DFT results

NiFe, (110) surface slab, about 9 Å thick ({100} on the underlying cubic axes), with Al for the outermost Fe | DFT (PBE) | near-Fermi-level density of states (DOS, window half-width ≈ 0.2 eV): 0.790 states/eV per atom | maximum local spin moment: 2.606 μB
half-Heusler TiPtGe (F-43m) | DFT (PBE) | cell parameter a: 5.987 Å | ρ: 9.766 g/cm^3 | average nearest-neighbor distance: 2.593 Å | shortest nearest-neighbor distance: 2.593 Å [measured: a = 5.935 Å (powder, diffraction)]
HfTa2ZrNbC5 (Imm2), (010) surface, 6.8 Å film | DFT (PBEsol) | near-Fermi-level density of states (DOS, window half-width ≈ 0.2 eV): 0.217 states/eV per atom
HfSn$_{4}$S$_{10}$ (C2/m), two-dimensional structure, 1 layer | MACE-MPA-0+D3(BJ) (machine-learned potential) | enthalpy of formation: -0.7 eV/atom
rhombohedral Bi (R$\bar{3}$m) | DFT (PBEsol) (remark: doubtful: the k-mesh, or the interpolation on it, may be too coarse) | near-Fermi-level density of states (DOS, window half-width ≈ 0.2 eV): 0.046 states/eV per atom
SrCa$_{2}$F$_{6}$, (110) surface slab, about 10 Å thick ({111} on the underlying cubic axes) | DFT (r2SCAN) | ionization potential (IP): 8.3 eV
InTe (C2/m), (010) face, 4.5 Å film | PET-MAD-S 1.6+D3(BJ) (machine-learned potential) | surface energy: 0.3 J m-2
Rh$_{2}$CoNiTi$_{3}$Al (Amm2) | PET-OMat-S (machine-learned potential) | average volume per atom: 14 Å³ per atom
ordered GaP$_{0.8}$As$_{0.2}$ (Cm), (010) face, 5.9 Å film | PBE0@PBE | calculated lowest direct bandgap: 2.198 eV [measured: GaP0.8As0.2 (alloy, F-43m): smallest direct gap = 2.44 eV (polycrystal, 1e+17 carriers per cm³, 300 K, electroreflectance)]
VNbCN (P3m1), Pb replacing Nb (Pb$_{\mathrm{Nb}}$), 25% Pb | DFT (PBEsol) | near-Fermi-level density of states (DOS, window half-width ≈ 0.4 eV): 0.504 states/eV per atom
TiVGeSi$_{3}$ (C2), (100) face, 6.3 Å film | DFT (PBE) | near-Fermi-level density of states (DOS, window half-width ≈ 0.2 eV): 0.711 states/eV per atom
Ga3AlP2As2 (Cm), (010) surface, 7.9 Å film | DFT (r2SCAN) | electron affinity (EA): 4.1 eV